Compound; Space group; Case; Functional; Remark; Formation energy [eV per atom]; measured
Ga6S6Te2Se; C2/m; -; PET-MAD-S 1.6 (machine-learned potential); doubtful: it includes the strain energy of another functional's geometry; -0.53; -
gold gallium tin antimonide Au4GaSnSb2; I4/mmm; -; r²SCAN; -; -0.05; -
Ba2MgAsSb; Cmc21; -; SG4; doubtful: it includes the strain energy of another functional's geometry; -0.95; -
titanium silicide Ti5Si4; P41212; -; HSE06; doubtful: it includes the strain energy of another functional's geometry; -0.86; formation enthalpy -707 kJ/mol (direct reaction calorimetry)
manganese cobalt silicide Mn3Co3Si2; R3m; -; PET-OMat-S (machine-learned potential); -; -0.43; -
In6Al3GaP10; C2; -; HSE06; -; -0.45; -
magnesium beryllium tin arsenide MgBeSn2As4; I-4; -; vdW-DF2; doubtful: it includes the strain energy of another functional's geometry; -0.21; -
CoCu6; R-3m; -; PET-OMat-S (machine-learned potential); -; 0.04; -
BiSbGeO5; Cm; -; PBEsol; -; -1.51; -
Sb6S2Se2Te5; C2/m; two-dimensional crystal, thickness 1 layer; r2SCAN+D3(BJ); -; -0.13; -
ordered In0.5Ga0.5Se; C2/m; -; r2SCAN+D3(BJ); -; -0.65; -
Hg3S2Te; Cc; -; MS-PBEl; doubtful: it includes the strain energy of another functional's geometry; -0.11; -
intermetallic YZr3Al8; P3m1; -; TPSS; doubtful: it includes the strain energy of another functional's geometry; -0.54; -
intermetallic Ta6W5Ru; Immm; -; PBEsol; -; -0.17; -
niobium cobalt ruthenium silicide Nb3CoRu2Si3; Amm2; -; rSCAN; doubtful: it includes the strain energy of another functional's geometry; -0.64; -
yttrium scandium silicide YScSi; I4/mmm; -; HSE06; doubtful: it includes the strain energy of another functional's geometry; -0.76; -
intermetallic La2Ni2Au; Cmmm; -; BEEF-vdW; doubtful: it includes the strain energy of another functional's geometry; -0.56; -
SrAu2Ag2; I4/mmm; -; SevenNet-l3i5 (machine-learned potential); -; -0.41; -
RbKMgH4; I4mm; -; r2SCAN-L; doubtful: it includes the strain energy of another functional's geometry; -0.34; -
ordered InTe0.25Se0.375S0.375; Cm; -; r2SCAN+D3(BJ); -; -0.62; -
TaSrNO2; Pmc21; -; AM05; -; -2.56; -
intermetallic LaAg2Sn; P63/mmc; -; r2SCAN+SOC; doubtful: it includes the strain energy of another functional's geometry; -0.44; -
zirconium titanium tin silicide ZrTi6Sn2Si2; R3m; -; LDA; doubtful: it includes the strain energy of another functional's geometry; -0.53; -
tetragonal TiCaO3; I4/mcm; -; RPA@r2SCAN; -; -3.36; TiCaO3 (Pnma): formation enthalpy -1658.5 kJ/mol (298 K)